[PBE] rhombohedral BiAlO3 (R3c): theoretical E_gap = 2.87 eV
[HSE06@PBE] K2PbSnO3 (C2), +2% biaxial strain in the (001) plane (remark: doubtful: the step to a band edge, which was taken from another method's bands, may not hold here): theoretical E_gap = 1.94 eV
[r2SCANh] ordered Hf₀.₅Zr₀.₅SSe (P3m1, No. 156), +2.4% biaxial strain in the (0001) plane: theoretical E_gap = 1.35 eV
[PBE] Pd₂RuNiGe₂ (P6̄m2, No. 187): theoretical E_gap = 0.00 eV
[PBE+U+D3(BJ)-ATM] ZnSn₃O₄ (I4mm, No. 107), +2% uniaxial strain along [001]: theoretical E_gap = 1.34 eV
[PBE] ordered Zn₀.₇₅Hg₀.₂₅Se (Pm, No. 6): theoretical E_gap = 0.57 eV
[HSE06] AgO4I (I-42m): theoretical E_gap = 1.67 eV; vs experimental value: AgO4I (I41/a): band gap = 1.69 eV (direct)
[PBEsol] L10 NiFe (P4/mmm), +1.5% uniaxial strain along [100], other dimensions held: theoretical E_gap = 0.00 eV
[HSE06@PBE] alpha-AlF₃, +2.25% shear strain between [1-100] and [11-20]: theoretical E_gap = 10.22 eV; vs experimental value: unstrained AlF3 (R-3c): band gap = 11.0 eV (approximate value)
[GLLB-SC] Al₂GaP₂As (P3m1, No. 156), +2% uniaxial strain along [11-20]: theoretical E_gap = 2.02 eV
[PBEsol] ordered Mo₀.₅W₀.₅S₂, sheet, +3% biaxial strain in its plane: theoretical E_gap = 1.22 eV
[r2SCAN+rVV10] ordered ReS₁.₅Se₀.₅, sheet: theoretical E_gap = 0.00 eV
[LDA] ZrMo3Si8 (C222): theoretical E_gap = 0.00 eV
[PBE+D4] In2GaAlO6 (P-6m2), +1% uniaxial strain along [0001]: theoretical E_gap = 1.63 eV
[GFN1-xTB (tight binding)] ordered W₀.₅Mo₀.₅Se₂, sheet, -2% biaxial strain in its plane: theoretical E_gap = 1.76 eV
[GW (G0W0 from PBE)] ordered AlP₀.₅As₀.₅ (R3m, No. 160), +4.5% biaxial strain in the (0001) plane: theoretical E_gap = 1.85 eV
[B3LYP] cubic SrHfO₃, at 5 GPa: theoretical E_gap = 5.66 eV; vs experimental value: SrHfO3 (cubic perovskite, Pm-3m) at ambient pressure: band gap = 6.1 eV
[HSEsol] ordered Ga₀.₂₅In₀.₇₅As (R3m, No. 160): theoretical E_gap = 0.00 eV; vs experimental value: Ga0.25In0.75As (alloy, F-43m): band gap = 0.57 eV (12 K, band-to-band photoluminescence peak)
[WC] ordered Mg₀.₇₅Zn₀.₂₅O (P4/mmm, No. 123): theoretical E_gap = 2.60 eV
[HSE06@PBE] Al₂GeSiO₇ (Cm, No. 8): theoretical E_gap = 5.31 eV
[HSE06] MnI2, sheet, on the lattice of MgI2: theoretical E_gap = 3.25 eV
[PBE] chalcopyrite CuAlS₂, on the lattice of CuGaS2: theoretical E_gap = 1.72 eV; vs experimental value: unstrained CuAlS2 (chalcopyrite, I-42d): band gap = 3.49 eV (300 K, direct, electroreflectance)
[r2SCAN] B₃V₃N₈ (P6̄, No. 174), -3% uniaxial strain along [1-100]: theoretical E_gap = 0.25 eV
[PBE] SnTiS4 (P3m1), on the lattice of SnGeS4: theoretical E_gap = 0.44 eV